Computed values

Crystal	Symmetry	Case	Functional	Remark	Result	experimental value
Sr4SSe3	P2/c	-	r²SCAN	-	cell volume per atom 30.0 A^3/atom	-
ordered Mg0.25Cd0.75Te	Pm	V_Cd× (site 1 of 3), 32-site supercell	DD-r2SCANH	-	calculated largest energy gap near the Fermi level 1.711 eV; maximum local spin moment 0.288 Bohr magnetons	-
MgScSe2	P-3m1	Cl_Se (next to 3 Mg and 3 Sc), on 1 of 18 sublattice sites	AM05	-	density of electronic states g(E) within roughly 0.4 eV on either side of the Fermi level 0.415 states/eV per atom	-
Ga2Si2O7(110) slab	C2/m	thickness t = 9.7 Å	r²SCAN	-	E_vac − E_VBM 8.25 eV	-
MgTi5Ni6	C2/m	Ag_Ti (site 2 of 3), on 1 of 10 sublattice sites	r²SCAN	-	density of electronic states g(E) within roughly 0.4 eV on either side of the Fermi level 0.825 states/eV per atom	-
η-Nb3Cr3C	-	Mo_Nb, on 1 of 12 sublattice sites	r²SCAN	-	substitution energy E_sub 0.56 eV	-
RhNi2Al3(110) slab	P4/mmm	thickness t = 12.3 Å	HISS	-	electron work function 4.92 eV	-
tricalcium aluminate	I4/mmm	-	WC	doubtful: it includes the strain energy of another functional's geometry	formation enthalpy -3.14 eV/atom	Ca3Al2O6 (Pa-3): formation enthalpy -3561 kJ/mol (298 K)
CaMgSc2Zn4(10-10) slab	R-3m	thickness t = 4.1 Å	GGA-PBEsol	-	electron work function 3.33 eV	-
Y2CoNiB2N2	P-4m2	Zn substituting for Co, 1 in 4	r²SCAN	-	density of electronic states g(E) within roughly 0.4 eV on either side of the Fermi level 0.342 states/eV per atom	-
Sc5CoAg4	P4/mmm	-	BEEF-vdW	-	density of electronic states g(E) within roughly 0.2 eV on either side of the Fermi level 0.892 states/eV per atom; spin polarisation of the electronic states near the Fermi level 1.94 %; maximum local spin moment 0.983 Bohr magnetons	-
WMo2CrN4	P3m1	Ti_Cr (site 2 of 2), Ti doping level: 25%	r²SCAN	-	density of electronic states g(E) within roughly 0.4 eV on either side of the Fermi level 0.456 states/eV per atom	-
La8P4Se3	C2/m	-	GGA-PBEsol	-	Debye temperature (elastic) 277.9 K	-
Ni4S	P-421c	(001) surface, 10.0 Å film	r²SCAN	-	electron work function 4.44 eV	-
LuF3	Pm-3m	-	GGA-PBEsol	-	direction-averaged optical dielectric constant 2.031; long-wavelength refractive index n_∞ averaged over polarisation directions 1.425; birefringence (n_e − n_o) 0.000	LuF3 (Pnma): electronic permittivity 2.453 (along c, 295 K, polarized infrared reflectance), refractive index 1.525 (at 589 nm)
Ta2Nb3Ni	R-3m	-	r²SCAN	-	cell volume per atom 17.1 A^3/atom	-
LiLa2FeO6	R-3	Ca substituting for La, 1 in 8	r²SCAN	not the ground state	substitution energy E_sub 4.04 eV	-
MgNi2In(10-10) slab	P63/mmc	thickness t = 11.1 Å	v2-sregTM	-	density of electronic states g(E) within roughly 0.2 eV on either side of the Fermi level 0.714 states/eV per atom	-
YTaN2O(100) slab	Pnma	thickness t = 11.4 Å	GGA-PBEsol	-	E_vac − E_VBM 5.56 eV	-
In2Ga6Se7S	P3m1	neutral Ga-on-In antisite (site 1 of 2), 48-atom cell, from the pure elements	rVV10	-	formation energy E_f -0.32 eV	-
Ni4Au3(100) slab	I4/mmm	thickness t = 5.5 Å	BEEF-vdW	doubtful: it includes the strain energy of another functional's geometry	specific surface energy 1.14 J m⁻²	-
Ga6N5As	Cm	O_i×, 24-site supercell	r²SCAN	-	density of electronic states g(E) within roughly 0.4 eV on either side of the Fermi level 0.026 states/eV per atom	-
ordered Hf0.5Ti0.5NiGe2	P4mm	Ti_i×, 32-site supercell	r²SCAN	-	density of electronic states g(E) within roughly 0.4 eV on either side of the Fermi level 0.618 states/eV per atom	-
ordered Ba0.5Sr0.5WO4(100) slab	I-4m2	thickness t = 11.8 Å	vdW-DF3-opt1	doubtful: it includes the strain energy of another functional's geometry	specific surface energy 0.39 J m⁻²	-
Y2ScGaC2O2	P2/m	-	GGA-PBEsol	-	electron band mass 0.33 m₀	-
CoAuAgSn2	P3m1	(11-20) surface, 4.3 Å film	HSE	doubtful: the cells may differ in a second way, such as a distortion that only some of them made, so their differences needn't come from the stated change	electron work function 4.06 eV	-
TiCu2Al	P63/mmc	Pt substituting for Cu, 1 in 16	WC	-	density of electronic states g(E) within roughly 0.4 eV on either side of the Fermi level 0.474 states/eV per atom	-
ordered Ba2Si0.5Ge0.5	R-3m	-	SevenNet-l3i5 (machine-learned potential)	-	C44 11.66 GPa; Poisson's ratio (Hill) 0.352; polycrystalline P-wave velocity 2.764 km s⁻¹; polycrystalline transverse sound velocity 1.319 km s⁻¹; Debye temperature (elastic) 124.9 K	-
Sc2TiZn6(10-10) slab	P6/mmm	thickness t = 12.8 Å	HSE	-	electron work function 4.25 eV	-
MoOBr4	I4	F_O, on 1 of 5 sublattice sites	r²SCAN	doubtful: it includes the strain energy of another functional's geometry	substitution energy E_sub -0.55 eV	-
Ta3W13	Amm2	V_W× (site 1 of 7), 32-atom host supercell, Ta-rich regime	r2SCAN+SOC	doubtful: it includes the strain energy of another functional's geometry	formation energy E_f 4.06 eV	-
GaAlS3	Pnma	V_Al×, 40-atom cell, μ_i = μ_i(pure element)	optB86b-vdW	doubtful: it includes the strain energy of another functional's geometry	formation energy E_f 4.82 eV	-